Task: estimate the MACE-MPA-0 (machine-learned potential) result for Pb<sub>2</sub>TiSnO<sub>6</sub> in Pmm2.
Answer: min. optical phonon freq. at Γ (imag. as negative) -41.34 cm⁻¹

Q: What does r2SCAN+rVV10 give for NiN<sub>6</sub>H<sub>12</sub>O<sub>4</sub> in C2/m ([010] axis strained uniaxially by +1.2%)?
A: The a is 10.43 angstrom, the lattice parameter b is 6.662 angstrom, the lattice parameter c is 5.742 angstrom, the density is 2.010 g/cm³, the mean nearest-neighbour (NN) spacing is 1.128 angstrom and the minimum distance from H to its nearest neighbors is 1.020 angstrom.
When NiN6H12O4 (C2/m) is measured, a = 10.628, b = 6.887, c = 5.974 Å (single crystal, 295 K, single-crystal X-ray diffraction, on the paper's own axes). When unstrained NiN6H12O4 (trans, monoclinic, C2/m) is measured, the density is 1.82 g/cm³ (295 K).

Task: estimate the GGA-PBEsol result for PtNiSi in Pm.
Answer: average distance from the Ni site to its first coordination shell 2.507 angstrom

Task: estimate the PBE+U result for GdPdSn in Pnma.
Answer: formation energy -0.89 eV/atom

Task: estimate the GGA-PBE result for stannite Cu<sub>2</sub>ZnGeTe<sub>4</sub> (ε<sub>biax</sub> = -0.5% in the (001) plane).
Answer: computed VBM–CBM gap 0.00 eV

Task: estimate the SevenNet-0 (machine-learned potential) result for Fe<sub>2</sub>CoPt in P-6m2.
Answer: min. optical phonon freq. at Γ (imag. as negative) 59.49 cm⁻¹

Q: What does GGA-PBEsol give for In2GaAlO6 in Cm (+4.5% biaxial strain in the (001) plane)?
A: The a is 12.68 angstrom, the lattice parameter b is 3.267 angstrom, the lattice parameter c is 6.193 angstrom, the density is 5.705 g/cm³, the mean nearest-neighbour (NN) spacing is 1.960 angstrom and the minimum distance from In to its nearest neighbors is 2.006 angstrom.

Task: estimate the GFN1-xTB (tight binding) result for Ge<sub>3</sub>Si<sub>2</sub> in R3m ((0001) biaxial strain, ε<sub>∥</sub> = -2.4%, ε<sub>⊥</sub> = 0).
Answer: strain energy 16.80 meV per atom and ⟨σ<sub>∥</sub>⟩ (tension positive) -5.094 GPa

Q: What does BLYP give for zirconium silicate in Cmmm?
A: The mean atomic volume is 10.9 Å³ per atom.
Experimentally, ZrSiO4 (I41/amd) has a volume of 10.94 Å³/atom (diffraction).

Task: estimate the rev-vdW-DF2 result for SnPtSe<sub>4</sub> in P2/c ([010] axis strained uniaxially by -1.6%).
Answer: strain energy 1.841 meV per atom and applied uniaxial stress (σ > 0 for tension) -1.579 GPa

Task: estimate the PBE+D3 result for cadmium chloride in R-3m.
Answer: computed VBM–CBM gap 3.39 eV
In experiments on CdCl2 (R-3m), the band gap is 6.4 eV (single crystal, near-normal-incidence reflectance).

Task: estimate the GGA-PBEsol result for SbGa<sub>3</sub>PAs<sub>3</sub> in Pm.
Answer: average DOS within approximately ±0.2 eV of the Fermi level 0.170 states/eV per atom

Q: What does LAK give for Hf<sub>6</sub>CN<sub>5</sub> in P-3m1 (remark: doubtful: it includes the strain energy of another functional's geometry)?
A: The formation energy is -1.72 eV/atom.

Q: What does LDA give for GeSc<sub>4</sub>Te<sub>7</sub> in P-3m1?
A: The mean atomic volume is 27.6 Å³ per atom.

Q: What does GGA-PBEsol give for MgZnO<sub>2</sub> in Cm (ε<sub>biax</sub> = +1.5% in the (001) plane)?
A: The ε<sub>s</sub> is 7.7.

Q: What does LDA give for Li<sub>2</sub>TaNbO<sub>6</sub> in R3 ([11-20], [0001] shear strain component = +1.5%)?
A: The computed direct gap E<sub>g</sub>,dir is 3.338 eV.

Q: What does PBE+D3(BJ) give for WMoS4 in P-6m2 (-2% uniaxial strain along [1-100])?
A: The min. optical phonon freq. at Γ (imag. as negative) is 33.03 cm⁻¹, the relative permittivity ε<sub>r</sub> (electronic contribution, averaged over directions) is 12.13 and the orientationally averaged refractive index in the long-wavelength limit is 3.483.

Task: estimate the HSE result for a 2D sheet of tungsten ditelluride.
Answer: E<sub>vac</sub> − E<sub>CBM</sub> 3.50 eV

Q: What does GGA-PBEsol give for NaYBi<sub>6</sub> in P4/mmm (ε<sub>biax</sub> = -3% in the (001) plane)?
A: The average DOS within approximately ±0.2 eV of the Fermi level is 0.493 states/eV per atom and the ⟨σ<sub>∥</sub>⟩ (tension positive) is -1.901 GPa.

Q: What does GGA-PBEsol give for ZrTi<sub>3</sub>Si<sub>3</sub>Ge in Pm (ε<sub>biax</sub> = -0.8% in the (001) plane)?
A: The a is 5.041 angstrom, the lattice parameter b is 3.656 angstrom, the lattice parameter c is 6.684 angstrom, the density is 5.280 g/cm³, the mean nearest-neighbour (NN) spacing is 2.510 angstrom and the minimum distance from Zr to its nearest neighbors is 2.602 angstrom.

Q: What does PET-OMat-S+D3(BJ) (machine-learned potential) give for Ti<sub>3</sub>SiO<sub>8</sub> in C2/m (ε<sub>biax</sub> = -2% in the (001) plane)?
A: The mean atomic volume is 9.6 Å³ per atom.

Q: What does PBE+D3(BJ) give for Sn<sub>3</sub>S<sub>5</sub>Se in P3m1 ([11-20] axis strained uniaxially by -1%)?
A: The mean atomic volume is 22.9 Å³ per atom.

Task: estimate the LDA result for SbBN<sub>2</sub> in Pmma.
Answer: average DOS within approximately ±0.2 eV of the Fermi level 0.459 states/eV per atom

Task: estimate the PBE+D3(BJ) result for Cu<sub>4</sub>NH in P-43m (ε<sub>biax</sub> = +2.4% in the (001) plane).
Answer: mean atomic volume 10.9 Å³ per atom

Task: estimate the AM05 result for HfVW<sub>2</sub>Si<sub>4</sub> in Pmm2 (in the unit cell of HfTiW<sub>2</sub>Si<sub>4</sub>).
Answer: average DOS within approximately ±0.2 eV of the Fermi level 0.559 states/eV per atom

Task: estimate the rev-vdW-DF2 result for Ge<sub>8</sub>SSe<sub>7</sub> in Cm ([010] axis strained uniaxially by -0.75%).
Answer: strain energy 0.213 meV per atom and applied uniaxial stress (σ > 0 for tension) -0.392 GPa

Q: What does GGA-PBEsol give for SnSi3O8 in C2/m (remark: doubtful: it includes the strain energy of another functional's geometry)?
A: The formation energy is -2.42 eV/atom.

Q: What does WC give for FeMnCdPb in P4mm (under 6 GPa pressure)?
A: The total magnetic moment per atom is 1.41 Bohr magnetons per atom.

Task: estimate the HSE06@PBE result for a 2D sheet of cesium fluoride (in the unit cell of TlF).
Answer: ionisation energy 5.71 eV

Task: estimate the MACE-MPA-0 (machine-learned potential) result for MnNiS<sub>2</sub> in P4/mmm.
Answer: mean atomic volume 14.8 Å³ per atom

Task: estimate the GGA-PBEsol result for SnSi<sub>5</sub>Ge<sub>6</sub> in Cm.
Answer: a 13.23 angstrom, lattice parameter b 3.990 angstrom, lattice parameter c 11.30 angstrom, density 4.279 g/cm³, mean nearest-neighbour (NN) spacing 2.415 angstrom and cell angle beta (conventional cell) 115.2 degrees

Task: estimate the LDA result for K<sub>2</sub>O<sub>6</sub>BrCl in R3m ([1-100] axis strained uniaxially by +1.2%).
Answer: hole conductivity effective mass (directional harmonic mean) 2.294 mₑ